First-principles data

Zr3Ge5 (Cmcm, no. 63) was studied in DFT-r2SCAN, where its shear modulus G equals 78 GPa and its elastic modulus equals 192 GPa.
Within DFT-r2SCAN, Tc2Y (Fd-3m, no. 227) is found to have a shear modulus G of 10 GPa and an elastic modulus of 30 GPa.
The (001) surface of ScTi2Ir3 (C2/m) was studied in DFT-PBEsol, where its surface energy γ equals 2.0 J/m2.
Within DFT-r2SCAN, the (01-18) surface of HfTi4N5 (R-3m) is found to have a work function φ of 3.8 eV.
Within r2SCAN+rVV10, ZnGdCsSe3 (Cmcm, no. 63) is found to have a shear modulus G of 18 GPa and an elastic modulus of 45 GPa.
Pd3Fe (P4/mmm, no. 123) was studied in DFT-r2SCAN, where its ρ equals 10.86 g/cm³, its formation energy with respect to competing phases equals 22 meV/atom, its energy of cohesion equals 4.38 eV per atom and its electronic DOS g(EF) equals 0.62 per eV per atom.
Within DFT-r2SCAN, Pt24OsCo7 (Pm-3m, no. 221) is found to have a V/N of 15 Å³ per atom.
Within DFT-r2SCAN, Ca2Li2SiTe (Pmc21, no. 26) is found to have a V/N of 23 Å³ per atom.
Within r2SCAN+rVV10, EuCu8Cd3Ge4Te4Se12 (Pm) (remark: the magnetic order is undecided) is found to have a largest site-resolved magnetic moment of 6.78 μB, a saturation magnetic polarisation Js of 0.10 T and an energy gain of the FM state over the most stable alternative spin configuration of -1 meV per magnetic atom.
Within r2SCAN+D4, Al2SiS2 (P-3m1, no. 164) is found to have a shear modulus G of 22 GPa and an elastic modulus of 56 GPa.
Within DFT-r2SCAN, AlZn2Nb (P3m1, no. 156) is found to have a net magnetization of 0.0 μB/atom.
Within DFT-r2SCAN, scandium sesquiselenide (Fddd, no. 70) is found to have a Wulff-averaged surface energy of 0.48 J/m2, a relative area of the most exposed facet family in the Wulff construction of 50 %, an equilibrium crystal shape (ECS) flatness of 1.15, an elongation of the Wulff polyhedron of 1.07, a sphericity (Wulff construction) of 0.83 and a formation energy of a 5-nanometer particle of -1.866 eV per atom.
Ga4Al2O9 (P-3c1) was studied in DFT-HSE06, where its min[E_CB2(k) − E_CB1(k)] for k near the CBM (HSE06, up to 5 eV) equals 1.17 eV.
Within r2SCAN+rVV10, TaTi4RbO2N4 (P63/mmc, no. 194) is found to have a ρ of 7.03 g/cm³, a formation energy with respect to competing phases of 78 meV/atom, an energy of cohesion of 6.58 eV per atom and an electronic DOS g(EF) of 0.25 per eV per atom.
Within G0W0 with spin-orbit coupling, Zn24S23 (Pm, no. 6) is found to have a computed band gap Eg of 3.4 eV.
Within derived from HSE06, and from the study of a defect (r2SCAN, against HSE06's band edges, with one trapped carrier's self-interaction removed), Sn on Sb's site in CsSbSe2 (P21/c) is found to have a distance from the dopant's acceptor transition level to the nearer of the VBM and CBM of 0.90 eV.
Within DFT-r2SCAN, wurtzite MnO (P63mc) is found to have a V/N of 13 Å³ per atom. Experiment gives MnO (P63mc) a volume of 13.26 Å³/atom (diffraction).
Within r2SCAN+rVV10, La2O7C2 (P42/m, no. 84) is found to have a ρ of 3.51 g/cm³, a formation energy with respect to competing phases of 134 meV/atom and an energy of cohesion of 6.53 eV per atom.
Within DFT-r2SCAN, AlNi3Cu2K2O12 (C2/m, no. 12) (remark: the magnetic order is undecided) is found to have a largest site-resolved magnetic moment of 0.75 μB, a saturation magnetic polarisation Js of 0.13 T, an unsigned degree of spin polarisation at EF of 100 % and an energy gain of the FM state over the most stable alternative spin configuration of 0.0 meV per magnetic atom.
SbAsS3 (Pnma, no. 62) was studied in r2SCAN+rVV10, where its formation energy per atom equals -0.2 eV per atom.
copper indium selenide (P4/m, no. 83) was studied in r2SCAN+rVV10, where its ρ equals 4.98 g/cm³, its formation energy with respect to competing phases equals 98 meV/atom and its energy of cohesion equals 3.48 eV per atom. Measurements on CuInSe2 (I-42d) find a cohesive energy of 3.239 eV per atom (heat of atomization). Measurements on CuInSe2 (chalcopyrite, I-42d) find a density of 5.74 g/cm³.
Ir8Sr3Ge7Si (Amm2, no. 38) was studied in DFT-r2SCAN, where its shear modulus G equals 59 GPa and its elastic modulus equals 149 GPa.
Within DFT-r2SCAN, NbZr3As4 (Pm-3m, no. 221) is found to have a largest site-resolved magnetic moment of 1.14 μB, a saturation magnetic polarisation Js of 0.00 T, an unsigned degree of spin polarisation at EF of 0.00 % and an energy gain of the FM state over the most stable alternative spin configuration of -88 meV per magnetic atom.
Within DFT-r2SCAN, AlPdIr3Nb (C2/m, no. 12) is found to have a compression modulus of 263 GPa.